* MgO5V2 [Cmcm, no. 63], at 12 GPa: LDA+U calculated Eg 1.51 eV
* Co4Ni2Pd3 [C2/m, no. 12]: r²SCAN DOS within ~0.2 eV of EF 0.766 states/eV per atom, DOS spin polarization near EF -69.03 %, largest single-site spin moment (m_max) 2.087 Bohr magnetons
* BaSb2Zn [P4/nmm, no. 129], +0.8% biaxial strain in the (001) plane: HSE12s calculated Eg 0.00 eV
* Fe3N2 [I4/mmm, no. 139], no spin: HSE06 calculated Eg 0.00 eV
* Pt3SSe5 [P31m, no. 157]: vdW-DF3-opt1 V/N 19.8 Å3/atom
* Cd3Hg2Se5 [Imm2]: SevenNet-0+D3(BJ) (machine-learned potential) V/N 29.1 Å3/atom
* CsHS [P2_1/m, no. 11], on the lattice of CsHSe: HISS electron band mass 0.41 m0
* C3H3IN2O3 [P21/m], at 1.5 GPa: HSE06+D3(BJ) V/N 11.7 Å3/atom
* CO2 [P4_2/mnm, no. 136], at 2 GPa: r2SCAN+rVV10 (remark: doubtful) lattice constant a 3.988 angstrom, relative volume change -11.49 %
* beta-As2Te3, +2.4% uniaxial strain along [0001]: LDA V/N 26.7 Å3/atom [experiment: unstrained As2Te3 (C2/m): volume 28.25 Å³/atom (diffraction)]
* Ta2Rh2In [I4/mmm]: HSE06 DOS within ~0.2 eV of EF 0.401 states/eV per atom
* CsKCa2As2 [P4mm]: HSE06 V/N 35.7 Å3/atom
* HfO8Ti3 [P422, no. 89]: DD-PBE0+SOC calculated smallest valence-to-conduction band gap at the same k-point 3.670 eV, median photon energy of the optical transitions 7.587 eV
* CrGa [Pm-3m, no. 221]: PBEsol+DMFT calculated Eg 0.00 eV
* Ti6SnBi2 [P-62m]: r²SCAN elastic stiffness coefficient c44 42.29 GPa, Voigt-Reuss-Hill Poisson ratio ν_VRH 0.372, vL (polycrystal) 4.414 km/s, transverse wave speed cT in a polycrystalline solid 1.992 km/s, Debye characteristic temperature from elastic data 247.1 K
* CrMnSe4 [C2/m, no. 12]: PBEsol+DMFT max. long-lived d moment (PM state) 3.030 Bohr magnetons, maximum short-time (τ = 0) d-shell moment 3.289 Bohr magnetons